First-principles data

| crystal | symmetry | case | theory | remark | result | expt. |
|---|---|---|---|---|---|---|
| reaction [Si(OH)<sub>4</sub>] + C<sub>2</sub>H<sub>4</sub>O<sub>3</sub> ⇌ [Si(C<sub>2</sub>H<sub>2</sub>O<sub>3</sub>)(OH)<sub>2</sub>(H<sub>2</sub>O)] + H<sub>2</sub>O in aqueous solution | - | ligand, in any protonation state: glycolate | ωB97M-V/SMD//B3LYP-D4 with 12 explicit outer waters plus a DLPNO-CCSD(T) correction found without them | not checked against measurements, and ωB97M-V/SMD's mean absolute error on binding constants is 1.8 log units | log_10 K (25 °C) -0.3 | - |
| baddeleyite (O<sub>2</sub>Zr) | - | Te<sub>O</sub>, O site type: 3 × Zr at mean 2.09 Å, spin polarization 0 μB at q = 0 and 1 μB at q = -1 | DD-r²SCAN | from an extrapolated curve; such values missed their lab check | lattice relaxation energy in charge state -1, starting from the relaxed structure of charge state 0 0.71 eV; electron–phonon coupling strength (Huang–Rhys factor) in charge state -1, from the geometry of charge state 0 16 | - |
| cubic BAs | F-43m | Sb on B's site, neutral | HSE06 (partly with r²SCAN force constants) + T-matrix and Boltzmann transport | the same calculation in r2SCAN missed its lab check; rough, as its electronic state depends on the k-points; rough, as an atom is too loosely held to be harmonic; the force constants are rough | κ<sub>L</sub> at 300 K with 1 × 10¹⁷ defects/cm³ 1580 W/mK; lattice thermal conductivity (LTC) with 1 × 10^18 defects/cm^3 at T = 300 K 1260 W/mK; κ<sub>ph</sub> (T = 300 K, n<sub>def</sub> = 1 × 10¹⁹ cm⁻³) 474 W/mK; κ<sub>latt</sub>(300 K) at a defect concentration of 1×10²⁰ cm⁻³ 91.4 W/mK | - |
| Nd-doped wurtzite AlN with Nd on 16.7% of cation sites | - | fully relaxed, single Al<sub>40</sub>Nd<sub>8</sub>N<sub>48</sub> SQS | HSE06 on r²SCAN+rVV10 geometries | this method missed its lab check; 4f levels left out | calculated band gap (counting any defect levels) 4.1 eV | - |
| the second intermediate in the aqueous cleavage of the Ge-H bond of Ge(SiH3)F2-H (a cluster model of SiGe) by HF2⁻ | - | 3 further explicit waters, etchant at 1 mol/L, associative path; at this point: adduct | B3LYP-D4/C-PCM | - | Ge–H distance to the leaving group 1.537 Å | - |
| a-InGaZnO<sub>4</sub> cooled at a rate of 270 × 10¹² K/s | - | O atom (bonded to 2 In, 1 Ga and 1 Zn; to 2 In and 1 Ga without the defect; 3.86 Å from the defect) at an O vacancy holding two H (charge +2; as one H on metal and a hydroxyl; the missing O was bonded to 3 Zn; nearest metals Zn at 1.8 Å, Zn at 2.2 Å, Zn at 2.5 Å, Zn at 3.2 Å and In at 3.7 Å) | DFT-r2SCAN | not checked against measurements; a learned potential made the glass; without the cell's charged background, about 0.2 eV higher per unit of positive charge; with the core hole its sign may differ | initial-state O 1s core-level binding energy shift relative to the O average in the defect-free film 0.30 eV; initial-state O 1s core-level shift (CLS) from the same atom's binding energy in the pristine structure 0.55 eV | - |
| neutral In–O bond hydrolysis in In(OH)F(H<sub>2</sub>O)–OIn(OH)<sub>2</sub>(H<sub>2</sub>O) (In<sub>2</sub>O<sub>3</sub> cluster model) in water | - | 3 extra explicit H2O, pure water, hydrolysis reaction | ωB97M-V/SMD//B3LYP-D4 | this method missed its lab check; includes the metal's uptake of water; the metal may hold too few waters; forms with a further bridge, which can be much lower, were left out | Gibbs free energy of association of the separated reactants into the reactant complex at 25 °C -49.6 kJ/mol; activation free energy ΔG‡ for breaking the In-O bond at 25 °C (referenced to infinitely separated reactants) -3.2 kJ/mol; product-complex free energy at 25 °C, referenced to the free reactants -10.6 kJ/mol | - |
| Ga | Cmce, No. 64 | lattice constants a < c < b | DFT-PBEsol | - | lattice parameter a 4.479 Å; lattice parameter b 7.594 Å; c-axis length 4.486 Å | a = 4.511, b = 7.645, c = 4.517 Å (diffraction, on the paper's own axes) |